* double perovskite MoNiSr2O6 (I4/m, tetragonal), (101) facet: r²SCAN+U+rVV10 surface energy 1.41 J/m²
* VCo2Ni (R-3m), (0001) surface: r²SCAN (remark: on the VNi3 side of (0001), next to Ni and V) energy of H2S's fragments side by side in r2SCAN -2.06 eV
* double perovskite ScBa2SbO6: HSE calculated band gap 5.44 eV; vs lab value: band gap = 4.2 eV (powder, diffuse reflectance)
* Ti3Sn2O10 (Cmm2): an optimally tuned hybrid with spin-orbit coupling calculated band gap 3.69 eV
* baddeleyite-type NbON: r²SCAN shear modulus 124 GPa, Young's modulus 321 GPa
* α-Ta2SrO6: the study of doping limits (r²SCAN, against HSE06's band edges) n-type doping limit below the conduction-band bottom -0.50 eV, p-type doping limit above the valence-band top 1.63 eV, lower doping limit -0.50 eV
* Zn2La2O5 (Pnma, orthorhombic): DD-r²SCANH with spin-orbit coupling calculated band gap 4.24 eV
* CoFe3 (P4/mmm, tetragonal): r²SCAN density 8.17 g/cm³, energy above competing phases -1 meV/atom, cohesive energy 4.81 eV/atom, states at Fermi level 0.32 per eV per atom
* Pt5CoFe2 (P4/mmm, tetragonal): r²SCAN bulk modulus 235 GPa
* SnGaPt (F-43m, cubic), neutral missing Sn atom (v(Sn)): r²SCAN change of the net moment by a vacancy 0.00 μB
* Zn2GeTe4 (I-4): HSE calculated band gap 1.14 eV
* Ca7SnV8O16 (C2): HSE density 4.70 g/cm³, energy above competing phases 129 meV/atom